Computed values

r2SCAN predicts that NiAs-type NiTe [P6₃/mmc] has a mass per unit volume of 8.36 g cm⁻³, an E_hull (compound itself excluded from the hull) of 46 meV atom⁻¹, a cohesive energy per atom of 3.61 eV atom⁻¹ and an electronic density of states at the Fermi level N(EF) of 0.62 per eV per atom. Experiment gives it a density of 8.47 g/cm³ (imgreite, calculated from X-ray cell) and a cohesive energy of 660 kJ/mol (heats of formation).
r2SCAN gives Bi₂PdNiSr [P2₁/m] an average volume per atom of 23.9 Å^3/atom.
r2SCAN gives Mn2CoB2 [P4/mbm] an average volume per atom of 9.1 Å^3/atom.
HSE06 predicts that Ti₃HfO₈ [P2/c] has a Young's modulus calculated with HSE06 of 234 GPa, a shear modulus (HSE06) of 89 GPa, a K_HSE06 of 215 GPa and an acoustic impedance of 44.13 MRayl.
AFQMC on cohesion (with the RPA's size correction) predicts that K3O(NO2) [I4cm] has an E_coh (AFQMC) of 3.30 eV atom⁻¹ and a correlation share of E_coh of 57 %.
HSE06 predicts that SnHgCuAgS₄ [I4̄] has a calculated bandgap of 0.75 eV.
r2SCAN predicts that a fcc Rh(331) slab has a surface energy σ of 2.60 J/m^2.
r2SCAN gives K2NiF4-type MgK₂F₄ a bulk elastic modulus of 53 GPa.
r2SCAN+U predicts that MnZnMg₆O₈ [P4/mmm] has an average volume per atom of 9.6 Å^3/atom.
AFQMC on cohesion (with the RPA's size correction) predicts that NiAs-type BaO has an E_coh (AFQMC) of 5.082 eV atom⁻¹ and a correlation share of E_coh of 41 %. In experiments on BaO (Fm-3m), the cohesive energy is 233.3 kcal/mol (experimental atomization energy per formula unit).
r2SCAN disordered spins gives Mn12Fe17 [I-43m] (transition: Curie) a mean-field TC from the disordered local moment (DLM) state of 1034 K.
r2SCAN+rVV10 gives CdCsAs [P4/nmm] an energy difference (half-Heusler minus reference structure) of 549 meV atom⁻¹.
r2SCAN+rVV10 predicts that GaAgO₂ [Pna2₁] has a bulk elastic modulus of 93 GPa. In experiments on GaAgO2 (delafossite, R-3m), the bulk modulus is 172 GPa (powder, high-pressure X-ray diffraction).
r2SCAN predicts that Ni₉NbSc₂ [P4/mmm] has an E_f of -0.35 eV atom⁻¹.
HSE06 gives MgSb₂P₂O₁₀H₂ [P1] a calculated bandgap of 4.89 eV.
r2SCAN gives MgLi₂GeO₄ [Pmn2₁] a shear modulus μ of 47 GPa and an elastic modulus (E) of 120 GPa.